Computed values

At the DFT-LDA level, Na3NbO8 (I-42m) shows a calculated smallest direct gap of 2.701 eV. According to GGA-PBEsol, trigonal SnMgN2 (P3m1, no. 156) (on the lattice of MgGeN2) has a calculated smallest direct gap of 0.172 eV. As measured, unstrained SnMgN2 (alloy, Fm-3m) has a band gap of 2.3 eV. According to WC, wurtzite AlP has a calculated smallest direct gap of 2.328 eV. As measured, AlP (F-43m) has a smallest direct gap of 3.62 eV. At the HSE06@PBE level, Sr2AlTaO6 (P4/mmm) (+1% uniaxial strain along [100]) shows a calculated smallest direct gap of 3.548 eV. According to GW (G0W0@PBE), marcasite-type FeSe2 (Pnnm, no. 58) has a calculated smallest direct gap of 0.878 eV. At the HSE06@PBE level, tetragonal Ga2InP3 (I-4m2, no. 119) shows a calculated smallest direct gap of 2.023 eV. At the GGA-PBE level, a 2D slab of ReNbS4 shows a calculated smallest direct gap of 1.530 eV. According to HSE06@PBE, trigonal ordered Si0.5Ge0.5 (P3m1, no. 156) has a calculated smallest direct gap of 1.172 eV.